DFT results

Compound; Space group; Case; measured; Method; Remark; Result
ordered MgS₀.₅Se₀.₅; No. 160; -; -; MACE-MPA-0 (machine-learned potential); -; lowest optical phonon at the zone centre (negative if imaginary) 69.59 cm⁻¹
MgAl₂HfO₆; No. 123; -; -; MACE-MPA-0 (machine-learned potential); without LO-TO splitting; top optical phonon 842 cm-1
KScSTe; No. 160; under uniaxial strain of -0.75% in the [112̄0] direction; -; DFT-PBE; -; mean transverse strain 0.183 %
MoN (molybdenum mononitride); No. 139; -; MoN (phase not stated): formation enthalpy = -17 kcal/mol, or -0.369 eV/atom; DFT (LDA); -; energy of formation -0.73 eV/atom
TiSiO4; Cmmm; +1% biaxial strain in the (001) plane; -; DFT-r2SCAN; -; mean electron mass 0.90 m_e
NiAs-type manganese telluride; -; (0001)-plane biaxial strain: +2.4%, cell clamped out of plane; unstrained MnTe (NiAs type, P63/mmc): ordered moment = 5 μB (for Mn); DFT-PBE; -; "largest spin moment on one atom 4.064 μB; mean in-plane stress, positive in tension 2.357 GPa"
Bi4CoNi3O12; P-1; -; -; DFT-r2SCAN; -; net moment 0.05 μB/atom
cubic perovskite CsHgCl₃; -; -; volume = 32.20 Å³/atom (diffraction); SCAN; -; volume 30.0 Å³/atom
ordered Ta₀.₅Nb₀.₅VO₅; No. 6; -; -; revPBE; -; mean electron mass 1.34 m_e
Fe2P-type dinickel phosphide; -; lattice fixed to that of Mn₂P; -; DFT-PBE; -; "mean distance to the nearest neighbour 2.304 Å; mean distance from the Ni site to its first shell of neighbours 2.489 Å"
LuEuAu₂In; No. 136; -; -; PBE+U; -; energy of formation -0.70 eV/atom
ordered SnS₀.₅Se₀.₅; -; atomically thin sheet; -; DFT-PBEsol; doubtful: the k-points may have missed a band edge, or a crossing of bands; electron affinity 3.39 eV
Y₂HfTiO₇; No. 8; -; -; DFT-r2SCAN; -; volume 12.6 Å³/atom
ordered Sc₀.₅In₀.₂₅Al₀.₂₅N; No. 8; at 10 GPa; -; r²SCAN+D3(BJ); -; calculated band gap 1.71 eV
ordered Zr₀.₂₅Hf₀.₇₅O₂; No. 65; -; -; HSE03; -; calculated smallest direct gap 5.302 eV
4H-BaMnO3; P63/mmc; +3% biaxial strain in the (11-20) plane; BaMnO3 (P63cm): ordered moment = 1.31 μB (for Mn, at 1.7 K, by neutron diffraction, on a powder); DFT-HSE06; not the ground state; largest spin moment on one atom 3.011 μB
Ce₂BiO₂; No. 139; -; volume = 22.35 Å³/atom (diffraction); DFT-PBEsol; -; volume 20.2 Å³/atom
Ti2CuNiAl8; P4/mmm; -; -; DFT-PBEsol; -; "density 3.338 g/cm³; mean distance to the nearest neighbour 2.596 Å; lattice constant a 6.312 Å; lattice constant c 5.418 Å; mean distance from the Ti site to its 10 nearest neighbours 2.630 Å"
ordered Cd₀.₅Zn₀.₅S₀.₅Se₀.₅; No. 160; -; -; PW91; -; volume 24.8 Å³/atom
SnSb₂Te₄; -; atomically thin sheet, both in-plane lattice constants changed by +0.8%; -; DFT-PBE; -; ionization energy 5.01 eV
CdNi₂O₄; No. 227; (110) in-plane biaxial strain of -1.5%; -; DFT-PBEsol; -; volume 10.6 Å³/atom
Na₂NiCl₄; No. 141; (001) in-plane biaxial strain of +1.5%; -; PET-OMat-S (machine-learned potential); -; "energy relative to the unstrained cell 0.868 meV/atom; mean in-plane stress, positive in tension 0.349 GPa"
Mo2SeTe3; -; sheet, +1% uniaxial strain in its plane, at right angles to a shortest lattice vector, other dimensions held; -; RPBE; -; calculated band gap 1.23 eV
coccinite (mercuric iodide); -; -; HgI2 (phase not stated): electron mass = 0.39 m_e (along c, polaron mass, at 5 K or lower, cyclotron resonance); LDA (VWN); -; mean electron mass 0.16 m_e
InGa₅P₆; No. 8; -; -; PET-OMat-S+D3(BJ) (machine-learned potential); -; energy of formation -0.35 eV/atom
Mg3CdZn4O8; Pm; -2% uniaxial strain along [001]; -; DFT-PBEsol; -; mean electron mass 0.20 m_e
TaMo₃As₄; No. 36; +4.5% [001]/[010] shear strain; -; vdW-DF-cx; -; density of states within about 0.4 eV of the Fermi level 0.594 states/eV per atom
CsCl-type LiHg; -; under uniaxial strain of +1.5% in the [110] direction; -; rVV10; -; "density of states within about 0.2 eV of the Fermi level 0.329 states/eV per atom; mean Fermi velocity 11.37 10⁵ m/s; energy relative to the unstrained cell 0.313 meV/atom; uniaxial stress, positive in tension 0.261 GPa"
ordered Hf₀.₆Ti₀.₄N; No. 166; (0001)-plane biaxial strain: -2.4%, cell clamped out of plane; -; DFT-PBE; -; "mean distance to the nearest neighbour 2.167 Å; shortest distance from Ti to its first shell of neighbours 2.137 Å; longest distance from Ti to its first shell of neighbours 2.149 Å"
GaAlAs2; Cm; P1 order; -; PET-MAD-S 1.6+D3(BJ) (machine-learned potential); -; energy of formation -0.52 eV/atom
HfSiC₂; No. 6; -; -; DFT-PBE; -; calculated smallest direct gap 0.564 eV
ordered Cd₀.₅Zn₀.₅O; No. 156; (0001) in-plane biaxial strain of -1.5%; -; DFT (LDA); -; "energy relative to the unstrained cell 2.928 meV/atom; mean in-plane stress, positive in tension -2.395 GPa"